Calculated properties

Crystal  Space group  System  Theory  Remark  Result  lab value
SrCu2O2  I41/amd  +1% uniaxial strain along [001]  r2SCAN meta-GGA  -  E_strain 0.632 meV/atom; longitudinal stress in uniaxial tension (+) or compression (−) 1.363 GPa  -
Li2ZnSiS4  I-42m  -  vdW-DF2  -  conduction-band effective mass 0.27 m_e  -
HfZrGe2O8  I-4  -  HSE06 hybrid DFT  -  calculated smallest valence-to-conduction band gap at the same k-point 6.080 eV  -
HfTiSe2Te2  P-3m1  -  rVV10  -  bulk modulus K 34 GPa  -
Co2PdAl3  P-3m1  -  DFT-LDA  doubtful  mixing enthalpy with respect to Pm-3m PdAl and Pm-3m CoAl 72.86 meV/atom  -
InCuSn  F-43m  -  PET-OMat-S (machine-learned potential)  -  longitudinal sound velocity vl (polycrystalline) 3.424 km s⁻¹; vt (polycrystal) 1.587 km s⁻¹; θD from elastic constants 190.0 K  -
KMg4Bi3  R-3m  -  DFT-LDA  -  bulk modulus K 28 GPa  -
Hf3TaO  Pm-3m  -  PET-OMat-S (machine-learned potential)  -  cell volume per atom 18 Å^3/atom  -
KBrF  I4/mmm  -  DFT (PBEsol)  -  cell volume per atom 23 Å^3/atom  -
In4AlAs5  R3m  -  PET-OMAD-S (machine-learned potential)  -  elastic stiffness coefficient c44 22.49 GPa; polycrystalline Poisson's ratio ν (Hill average) 0.295; calculated Vickers hardness (empirical relation) 3.933 GPa; longitudinal sound velocity vl (polycrystalline) 4.126 km s⁻¹; vt (polycrystal) 2.224 km s⁻¹; θD from elastic constants 245.9 K  -
CsCdSbCl6  P312  -  HSE06 hybrid DFT  -  calculated smallest valence-to-conduction band gap at the same k-point 4.413 eV  -
InGa4Sb2P3  Cm  -  r²SCAN+D3(BJ)-ATM  -  formation energy -0.3 eV/atom  -
Hf2ZrWN4  Pmm2  -  HSE06 hybrid DFT  -  calculated energy band gap 0.0 eV  -
Zr3S3Se2Te  P3m1  -1.6% biaxial strain in the (0001) plane  BEEF-vdW  -  cell volume per atom 26 Å^3/atom  -
V4PdZn  P4/mmm  on the lattice of V4NiZn  r2SCAN meta-GGA  -  min. optical phonon freq. at Γ (imag. as negative) 74.74 1/cm  -
Ga3AlPAs3  Pmm2  +3% biaxial strain in the (001) plane  r2SCAN meta-GGA  -  a 4.093 Å; b lattice parameter 4.094 Å; unit-cell parameter c 10.92 Å; ρ 4.466 g/cm^3; average distance from each atom to its closest neighbor 2.452 Å; smallest first-neighbour distance of gallium 2.427 Å  -
In2S3  R-3c  -3% biaxial strain in the (11-20) plane  MACE-MPA-0 (machine-learned potential)  -  E_strain 13.83 meV/atom; direction-averaged in-plane stress σip (positive for tension) -3.367 GPa  -
Ca2HfZrP4  P2/m  -  MACE-MPA-0 (machine-learned potential)  -  Voigt–Reuss–Hill shear modulus 56.39 GPa; polycrystalline Young's modulus (Hill) 136.4 GPa; polycrystalline Poisson's ratio ν (Hill average) 0.210; longitudinal sound velocity vl (polycrystalline) 5.744 km s⁻¹; vt (polycrystal) 3.482 km s⁻¹; θD from elastic constants 414.3 K  -
β′-MoO3  -  -2% biaxial strain in the (001) plane  HSE06 hybrid DFT  -  calculated smallest valence-to-conduction band gap at the same k-point 2.707 eV  MoO3 (orthorhombic alpha-MoO3, Pnma): smallest direct gap 3.2 eV (nanostructure, diffuse reflectance spectroscopy)
SiC2N4  Pn-3m  at 1 GPa  r²SCAN+D4  -  min. optical phonon freq. at Γ (imag. as negative) -107.6 1/cm; mean electronic dielectric constant ε∞ 2.477; mean long-wavelength refractive index 1.574; ne − no 0.000  -
TiIr4Pt  F-43m  -  DFT (PBEsol)  -  bulk modulus K 286 GPa  -
AgBiO2  C2/m  -  HSE06 hybrid DFT  -  ω_max(Γ) of the simulation cell 605.2 1/cm  -
ZnHg3Te4  Amm2  -  DFT (PBEsol)  without LO-TO splitting  highest-frequency Γ mode without LO–TO splitting 162 1/cm  -
NiCuAl  Amm2  -  SevenNet-l3i5 (machine-learned potential)  -  bulk modulus K 120 GPa  -